Calculated properties

[r2SCAN+SOC] orthorhombic Hf3TaCN3 in Immm, No. 71: electronic density of states near the Fermi level (within about 0.2 eV) = 0.274 states/eV per atom
[r2SCAN+D3(BJ)-ATM] thortveitite-type scandium disilicate, +3% (100) biaxial strain: lowest ω_opt(Γ) (< 0 if imaginary) = 140.7 cm⁻¹, average high-frequency dielectric constant = 3.333, mean long-wavelength refractive index = 1.826 [measured: unstrained Sc2Si2O7 (C2/m): refractive index = 1.803 (at 589 nm, greatest principal value)]
[HSE06] WNi3 in Pm-3m: heat of formation = 0.28 eV/atom
[B3LYP] rhombohedral Sr4Te3 in R-3m, No. 166, -1% axial strain in the [11-20] direction: mean atomic volume = 42.6 Å³ per atom
[HSE03] cubic TiPd2In in Fm-3m, No. 225: electronic density of states near the Fermi level (within about 0.2 eV) = 0.687 states/eV per atom, mean magnitude of the group velocity on the Fermi surface = 4.046 10⁵ m/s
[PBEsol0] cubic lead fluoride in Fm-3m, No. 225: calculated energy gap = 6.33 eV [measured: band gap = 5.0 eV (cubic)]
[r2SCAN] rhombohedral Hf2GaC in R-3m, No. 166, -0.75% axial strain in the [11-20] direction: mean atomic volume = 16.1 Å³ per atom
[PBEsol] FrCsBaSrF6 in F-43m: mean atomic volume = 23.3 Å³ per atom
[DD-RSH-CAM] InAl2N3 in P3m1, +3% uniaxial strain along [0001], other dimensions held: calculated E_g^dir = 2.273 eV
[PBEsol] Sn5GeSi3C3 in Cm (remark: doubtful: it relaxed to a cell whose proportions differ from the given one's by over 8%): heat of formation = 0.61 eV/atom
[r2SCAN] orthorhombic MoRh2 in Immm, No. 71: calculated energy gap = 0.00 eV [measured: MoRh2 (ε, hexagonal, P63/mmc): band gap = 0 eV (a metal, no gap)]
[PET-MAD-S 1.6 (machine-learned potential)] Ti3Sn in Pm-3m, +1% uniaxial strain along [111]: lowest ω_opt(Γ) (< 0 if imaginary) = 169.4 cm⁻¹
[HSE12+SOC] rhombohedral Mg2InN in R-3m, No. 166: mean atomic volume = 17.0 Å³ per atom
[MS2] orthorhombic KAuSe in Cmcm, No. 63: mean atomic volume = 29.7 Å³ per atom [measured: volume = 29.27 Å³/atom (diffraction)]
[RS-DDH] trigonal Mg4SnSiO8 in P3m1, No. 156: calculated energy gap = 6.26 eV
[DD-RSH-CAM] chalcopyrite silver indium telluride, +0.75% axial strain in the [110] direction: calculated energy gap = 1.08 eV [measured: unstrained AgInTe2 (chalcopyrite, I-42d): band gap = 0.96 eV]